Computed values

Q: What does PET-OMat-S (machine-learned potential) give for Al3NiNb2 (P63/mmc)?
A: The mean atomic volume is 15 Å3/atom.

Task: estimate the PBEsol result for aluminium sulphide (C2/m).
Answer: mean atomic volume 19 Å3/atom

Task: estimate the SevenNet-0 (machine-learned potential) result for Co3Ru (P-3m1).
Answer: mean atomic volume 12 Å3/atom

Task: estimate the HSEsol result for Na2CdSiSe2S2 (C2).
Answer: mean atomic volume 22 Å3/atom

Q: What does PBEsol give for YNi2B2C (I4/mmm)?
A: The mean atomic volume is 11 Å3/atom.

Q: What does PBEsol give for Nb2Ta3Se4 (Cm)?
A: The mean atomic volume is 18 Å3/atom.

Q: What does SevenNet-0 (machine-learned potential) give for Al2Sc6O (Fm-3m)?
A: The mean atomic volume is 19 Å3/atom.

Task: estimate the r2SCAN result for NiPd3Fe2 (C2/m).
Answer: mean atomic volume 14 Å3/atom

Q: What does r2SCAN+rVV10 give for Co5Se8 (F-43m)?
A: The mean atomic volume is 18 Å3/atom.

Q: What does MACE-MPA-0 (machine-learned potential) give for ordered GaP0.6As0.4 (Imm2)?
A: The mean atomic volume is 22 Å3/atom.

Task: estimate the EAM (force field) result for Zr4Mg5 (I4/mmm).
Answer: mean atomic volume 22 Å3/atom

Q: What does r2SCAN+D3(BJ) give for FeSr2O3Br (P4/nmm)?
A: The mean atomic volume is 17 Å3/atom.
When FeSr2O3Br (P4/nmm) is measured, the volume is 16.72 Å³/atom (diffraction).

Q: What does PBEsol give for ordered CoGa0.75Al0.25 (P4/mmm)?
A: The mean atomic volume is 11 Å3/atom.

Q: What does MACE-MPA-0 (machine-learned potential) give for AlHf2C MAX phase (P63/mmc)?
A: The mean atomic volume is 17 Å3/atom.

Q: What does MACE-MPA-0 (machine-learned potential) give for BiKSe2 (R3m)?
A: The mean atomic volume is 32 Å3/atom.
Experiment gives BiKSe2 (R-3m) a volume of 30.22 Å³/atom (298 K, diffraction).

Task: estimate the PBEsol result for PtIrSc2 (P4/mmm).
Answer: mean atomic volume 17 Å3/atom